Calculated properties

Calculations on ordered Mg0.5Cd0.5Pt2Ga (space group No. 65) with r2SCAN yield an average distance from Cd to its 12 nearest neighbors of 2.811 angstrom. With r2SCAN, we obtain for Y(Sc)^0 (next to 12 Sc) in YSc4 (space group No. 139) (25-atom cell) a density of states within about 0.4 eV of the Fermi energy of 1.753 states/eV per atom. Calculations on YNi3Si2 (space group P63/mmc) with r2SCAN yield a density of states within about 0.4 eV of the Fermi energy of 0.549 states/eV per atom. With r2SCAN, we obtain for Mg3RuPd2In2Ge (space group No. 38) a volume of 17.6 Å³/atom. With LDA, we obtain for Al(Ga)^0 (site 4 of 5) in ordered Ga0.625Al0.375P0.625As0.375 (space group No. 1) (32-atom cell, from the pure elements) (remark: doubtful: it includes the strain energy of another functional's geometry) a formation energy of -0.12 eV. With LDA, we obtain for LaYNiCu (010) (space group No. 38) (3.8 Å film) (remark: doubtful: it includes the strain energy of another functional's geometry) an E_surf of 1.24 J/m^2. Calculations on InP (001) (space group No. 136) (18.7 Å film) with HSE06 yield an ionization potential of 5.55 eV. As measured, InP (F-43m) has an ionisation energy of 5.7 eV (photoemission threshold). Calculations on Na6AsPS8 (space group No. 6) with LDA yield a median of the energy distribution of optical transitions of 6.399 eV. Calculations on the (11-20) surface of TiCoSi4 (space group R-3m) (3.6 Å film) with PBEsol yield an E_surf of 1.75 J/m^2. Calculations on InGaWO6 (100) (space group No. 113) (4.7 Å film) with HSE06 yield an E_surf of 0.86 J/m^2. With PBEsol, we obtain for BaRh2Zn (space group No. 166) an elastic stiffness coefficient c33 of 114.0 GPa, an elastic stiffness coefficient c44 of 9.75 GPa and a Poisson's ratio (Voigt–Reuss–Hill average) of 0.333. Calculations on NaLuO2 (10-10) (space group No. 166) (9.5 Å film) with r2SCAN+D3(BJ) yield a theoretical band-gap energy of 0.72 eV. With OFR2, we obtain for Ir(La)^0 (4-fold site) in La3IrAu (space group No. 63) (30-atom cell) a density of states within about 0.4 eV of the Fermi energy of 0.877 states/eV per atom. With LDA, we obtain for a two-dimensional crystal of Bi2STeI2 (space group No. 6) (2 layers) (remark: doubtful) a CBM depth below vacuum of 5.42 eV. Calculations on Ta substituting for Zr (15-fold site) in Zr5Ge3 (space group P63/mcm) (5% Ta) with r2SCAN yield a density of states within about 0.4 eV of the Fermi energy of 0.528 states/eV per atom. With vdW-DF3-opt1, we obtain for Bi(Ru) in pyrite-type RuO2 (25% Bi) a density of states within about 0.4 eV of the Fermi energy of 0.606 states/eV per atom. Calculations on Ti2Mo2CN (space group Imm2) with LDA (remark: doubtful: it includes the strain energy of another functional's geometry) yield a heat of formation of -0.77 eV/atom. With r2SCAN, we obtain for Mo(Rh) in TiRh3 (space group No. 221) (1 in 24) a lattice parameter a of 3.831 angstrom, a mean dopant-site bond length (CN = 12) of 2.731 angstrom and a volume change per atom of 0.812 %. With SevenNet-0 (machine-learned potential), we obtain for TiCo6Sn6 (space group No. 191) a modulus of rigidity (Hill average) of 42.68 GPa, an isotropic Young's modulus in the Voigt–Reuss–Hill (VRH) scheme of 116.3 GPa, an elastic stiffness coefficient c11 of 189.5 GPa, an elastic stiffness coefficient c12 of 109.5 GPa, an elastic stiffness coefficient c13 of 105.2 GPa and an elastic stiffness coefficient c33 of 263.5 GPa. With r2SCAN, we obtain for Au(P) in Mg2PN3 (space group No. 36) (16.7% Au) a theoretical widest band gap in the vicinity of the Fermi level of 2.751 eV and a theoretical HOMO-LUMO gap of 0.257 eV. Experimentally, undoped Mg2PN3 (Cmc21) has a band gap of 5.0 eV (powder, diffuse reflectance). With MACE-MPA-0 (machine-learned potential), we obtain for MnFePt2Ni7 (space group No. 8) an aggregate shear-wave velocity VS of 2.777 km s⁻¹ and an elastic Debye temperature θD of 402.3 K. Calculations on ScCoPt2 (space group P4/mmm) with SOGGA11 yield a volume of 15.2 Å³/atom. With r2SCAN, we obtain for W substituting for Ru (site 1 of 3) in Ru2Ge3 (space group P-4c2) (1 in 16) a substitution energy of 2.65 eV. With SCAN+rVV10, we obtain for Mg3Hf3Zr (space group No. 176) a density of states within about 0.4 eV of the Fermi energy of 0.826 states/eV per atom.